TiO (P-62m) by HISS -> density of states within about 0.4 eV of the Fermi level 0.060 states/eV per atom
α-V₂O₅ by vdW-DF3-opt1 -> computed widest gap near the Fermi level 1.604 eV, computed gap between filled and empty levels 1.604 eV [experimental value: optical gap = 2.3 eV (orthorhombic layered (Pmmn), single crystal, 300 K, transmission EELS)]
In₂PdPtBa (P4/nmm), (100) face, film thickness 7.1 Å by r²SCAN+SOC (remark: doubtful: it includes the strain energy of another functional's geometry) -> surface energy 0.79 J/m²
Nb₃Ti₂N₅ (C2/m), (001) face, film thickness 9.7 Å by r²SCAN -> work function 3.14 eV
Al₆Ni₃Co₂Ru (Pmm2) by vdW-DF2 (remark: doubtful) -> largest spin moment on one atom 0.222 μB
NbInSr₂O₆ (P2₁/c), (010) face, film thickness 8.6 Å by HSE06 -> computed band gap 3.90 eV
Ni₆CoHf₂, (001)-oriented film, ca. 12 Å thick, in the ordered crystal's own setting, outermost Ni sites occupied by Pd by r²SCAN -> density of states within about 0.2 eV of the Fermi level 0.777 states/eV per atom, spin polarisation near the Fermi level -24.15 %, largest spin moment on one atom 1.452 μB
Co3C2Se2O10 (C2/m) by vdW-DF2 (remark: doubtful: the moment doesn't fit the electron count, so bands are partly filled on this k-mesh) -> largest spin moment on one atom 2.513 μB
Gd₂B₃C₂ (Cmmm) by PBEsol+SOC -> net moment 2.01 μB per atom
Al₂Ga₅InN₈ (C222) by HSE06 -> computed widest gap near the Fermi level 3.016 eV, computed gap between filled and empty levels 3.016 eV
AlGa₃Cu₄Se₈ (P1), As_Se (site 4 of 8), sublattice concentration 1/16 by LDA (remark: doubtful: it includes the strain energy of another functional's geometry) -> substitution energy 1.20 eV
Ag5ZnAs (P4/mmm) by BEEF-vdW -> volume 19.7 Å³ per atom